compound, symmetry, method, result, experimental value
HfV2S4, Pmna, r²SCAN, largest atomic moment 2.13 μB; magnetisation 0.00 T; lead of parallel spins over the best other order -277 meV per magnetic atom, -
PdSe2Cl6, No. 2, r2SCAN+rVV10, density 3.38 g/cm³; energy above competing phases 12 meV/atom; cohesive energy 2.50 eV/atom, -
wurtzite BP, No. 186, r²SCAN, volume 11.7 Å³/atom, BP (F-43m): volume = 11.68 Å³/atom (diffraction)
Be3O2F2, No. 26, r2SCAN+rVV10, magnetic moment 0.00 μB/atom, -
YZnInTe3, Cmcm, r2SCAN+rVV10, formation energy -0.92 eV/atom, -
HgPd2Sb2, No. 11, r2SCAN+rVV10, density 10.10 g/cm³; energy above competing phases 27 meV/atom; cohesive energy 3.36 eV/atom; states at Fermi level 0.39 per eV per atom, -
SnSc2C MAX phase, -, r²SCAN, formation energy -0.78 eV/atom, -
LuBi2O4I, P4/mmm, HSE06, theoretical band gap 2.20 eV, -